Calculated properties

HSE06 predicts that Np (space group Im-3m) has a volume of 16.6 Å³/atom. Experimentally, Np (Pnma) has a volume of 19.22 Å³/atom (diffraction).
r2SCAN gives tetragonal La3Mg4Lu (space group P4/mmm, no. 123) an energy of formation of -0.10 eV/atom.
r2SCAN predicts that orthorhombic scandium monosilicide (ScSi) (space group Pnma, no. 62) has a lattice constant a of 7.389 Å, a lattice constant b of 3.663 Å, a lattice constant c of 5.338 Å, a density of 3.359 g/cm³ and a mean distance to the nearest neighbour of 2.590 Å. In experiments on ScSi (CrB type, Cmcm), the density is 3.36 g/cm³.
r2SCAN gives rhombohedral Ra4SrTe5 (space group R-3m, no. 166) (on the lattice of Ba4SrTe5) a mean electron mass of 0.37 m_e.
HSE06 gives tetragonal TaNi6Cd (space group P4/mmm, no. 123) (-3% biaxial strain in the (001) plane, other dimensions held) a density of states within about 0.2 eV of the Fermi level of 0.269 states/eV per atom.
PBEsol gives monoclinic trizinc diantimonide (Zn3Sb2) (space group C2/m, no. 12) (+2.4% biaxial strain in the (010) plane, other dimensions held) an energy relative to the unstrained cell of 8.332 meV/atom and a mean in-plane stress, positive in tension of 2.296 GPa.
r2SCAN predicts that monoclinic PtCoAl (space group C2/m, no. 12) (remark: doubtful) has a volume of 13.3 Å³/atom.
HSE06 predicts that orthorhombic triiron boride (Fe3B) (space group Pnma, no. 62) (+0.5% uniaxial strain along [001]) has a theoretical band gap of 0.00 eV.
r2SCAN predicts that C13H11Br2N2Sb (space group Cm) (at 8 GPa) has a static permittivity of 6.1.
LDA gives tetragonal Fe2Ir2Co2GaSi (space group P-4m2, no. 115) a volume of 11.8 Å³/atom.
r2SCAN predicts that cubic Sc3Zn (space group Pm-3m, no. 221) has a volume of 21.2 Å³/atom.
PBEsol gives rhombohedral Pt3O8 (space group R-3, no. 148) a volume of 10.5 Å³/atom.
PBEsol gives tetragonal Cu2CdHfSe4 (space group I-42m, no. 121) (-1% uniaxial strain along [001]) an energy relative to the unstrained cell of 0.284 meV/atom and a uniaxial stress, positive in tension of -0.325 GPa.
LAK predicts that GeC (space group P3m1) has a theoretical smallest direct gap of 4.067 eV.
BEEF-vdW gives monoclinic Co4PdPt (space group Cm, no. 8) a theoretical band gap of 0.00 eV.
PET-OMAD-S (machine-learned potential) gives monoclinic Mg2BeHg9S6Te6 (space group Cm, no. 8) an energy of formation of -0.30 eV/atom.